Simulation summary

At the optB88-vdW level, tetragonal CaY2Pt2Au in I4mm (remark: doubtful: it includes the strain energy of another functional's geometry) shows an E_f of -1.13 eV atom⁻¹. At the DFT (PBEsol) level, hexagonal ZnZr3 in P6_3/mmc (remark: doubtful) shows a phonon-limited basal-plane resistivity at 300 K of 114.0 μΩ-cm, a phonon-limited resistivity along the c axis at 300 K of 119.8 μΩ-cm, a λ of 1.133 and an electronic mean free path ℓ at 300 K of 1.083 nm. At the GFN1-xTB (tight binding) level, In2AsP in P4/mmm shows a volume of 19.6 Å³ per atom. According to HSE06 hybrid DFT, HgAu5Cu2 in I4/mmm has a calculated electronic band gap of 0.00 eV. At the PET-OMat-S (machine-learned potential) level, orthorhombic ZnCd4S2Se3 in Imm2 (remark: without LO-TO splitting) shows an ω_max(Γ) of 270 1/cm. At the DFT-LDA level, monoclinic BaMgCu2 in C2/m shows a DOS near EF (about ±0.4 eV) of 0.502 states/eV per atom. According to HSE06+D3, orthorhombic C2N2 in Pbca has a calculated electronic band gap of 6.26 eV. According to r2SCAN meta-GGA, rhombohedral KInCl3 in R3 (+0.5% biaxial strain in the (0001) plane) has a lattice constant a of 7.610 Å, a lattice parameter c of 18.99 Å, a mass density of 2.723 g cm⁻³, a ⟨dNN⟩ of 2.711 Å, a shortest Cl–X distance (X in the first shell) of 2.525 Å and a longest Cl bond length in the first coordination shell of 2.566 Å. Measurements on ZrNi3 (P63/mmc) find a volume of 13.13 Å³/atom (diffraction). At the HSE06 hybrid DFT level, orthorhombic ZrNi3 in Fmmm shows a volume of 12.8 Å³ per atom. At the r2SCAN meta-GGA level, tetragonal Al2NP in P-4m2 (-1.6% uniaxial strain along [100]) (remark: doubtful: the average over energy may be far from the value at the Fermi level itself, and can even change the other way) shows a DOS near EF (about ±0.2 eV) of 0.081 states/eV per atom. According to PET-OMAD-S (machine-learned potential), hexagonal HfNiP in P-6m2 (-2.4% biaxial strain in the (0001) plane) (remark: without LO-TO splitting) has an ω_max(Γ) of 500 1/cm. According to DFT (PBEsol), trigonal ScInN2 in P3m1 (at 12 GPa) has a calculated Eg^dir of 0.986 eV. At the DFT (PBEsol) level, tetragonal Ni2ScGe2 in I4/mmm shows a DOS near EF (about ±0.2 eV) of 0.785 states/eV per atom, a G_VRH of 44.11 GPa, an isotropic Young's modulus in the Voigt–Reuss–Hill (VRH) scheme of 119.5 GPa, an elastic stiffness coefficient c11 of 183.0 GPa, an elastic stiffness coefficient c12 of 83.65 GPa and an elastic stiffness coefficient c13 of 127.3 GPa. At the HSE06 hybrid DFT level, monoclinic Lu7InO12 in Pm shows a calculated Eg^dir of 4.003 eV. According to HSE06+BSE, trigonal CsNaZrF6 in P312 has an exciton binding energy (lowest direct state) of 4.112 eV, an optical gap (lowest bright exciton) of 5.980 eV and an index of refraction at 589 nm (excitons included) of 1.458. At the r2SCAN meta-GGA level, orthorhombic HfSn2GeO8 in Cmmm (remark: without LO-TO splitting) shows an ω_max(Γ) of 799 1/cm. According to HSE06 hybrid DFT, Ba2SiS4 in Ama2 has a volume of 28.7 Å³ per atom. According to r2SCANh, rhombohedral Mg2Hg3STe4 in R3m has a calculated Eg^dir of 0.388 eV. At the HSE06 hybrid DFT level, cubic BaSrZnWO6 in F-43m (remark: without LO-TO splitting) shows an ω_max(Γ) of 863 1/cm. According to HSE06 hybrid DFT, cubic Zr4GaN3 in Pm-3m has a DOS near EF (about ±0.2 eV) of 0.280 states/eV per atom, a G_VRH of 122.0 GPa, an isotropic Young's modulus in the Voigt–Reuss–Hill (VRH) scheme of 303.9 GPa, an elastic stiffness coefficient c11 of 415.7 GPa, an elastic stiffness coefficient c12 of 91.08 GPa and an elastic stiffness coefficient c44 of 100.7 GPa. At the DFT (PBEsol) level, rhombohedral Cd3PbSe4 in R3m shows a calculated electronic band gap of 0.90 eV. According to DFT (PBEsol), monoclinic Sc4N2O3 in C2/m has an E_f of -2.73 eV atom⁻¹. According to TM, tetragonal Zr3Sc3Ru2Pt4 in I4/mmm has a DOS near EF (about ±0.4 eV) of 0.632 states/eV per atom. At the HSE06 hybrid DFT level, trigonal NbV5 in P-3m1 shows a DOS near EF (about ±0.2 eV) of 1.091 states/eV per atom. According to PET-OMat-S (machine-learned potential), rhombohedral Ta2V3Mn in R-3m has a volume of 14.7 Å³ per atom. According to r2SCAN meta-GGA, NbPt in Pmma (+1.6% uniaxial strain along [001]) has a DOS near EF (about ±0.2 eV) of 0.837 states/eV per atom, a mean Fermi velocity ⟨vF⟩ of 4.144 10⁵ m/s, a ΔE vs. the undeformed cell of 3.941 meV atom⁻¹ and an applied uniaxial stress (σ > 0 for tension) of 4.852 GPa. According to SOGGA, orthorhombic CuAg2 in Fmmm (remark: doubtful: the cells may differ in a second way, such as a distortion that only some of them made, so their differences needn't come from the stated change) has a DOS near EF (about ±0.4 eV) of 0.273 states/eV per atom. At the r2SCAN+rVV10 level, cubic ZrCo5 in F-43m shows a volume of 12.5 Å³ per atom. According to r2SCAN meta-GGA, BaAlGaO4 in Cc has an electron effective mass m* of 0.43 m_0. At the r2SCAN meta-GGA level, Sc4S3O3 in C2 (remark: without LO-TO splitting) shows an ω_max(Γ) of 594 1/cm. According to HSE06 hybrid DFT, tetragonal Y4HfRu in P4/mmm (on the lattice of Sc4HfRu) has a DOS near EF (about ±0.2 eV) of 0.809 states/eV per atom. At the vdW-DF3-opt2 level, orthorhombic Mg2LaZn2 in Fmmm shows a volume of 22.5 Å³ per atom.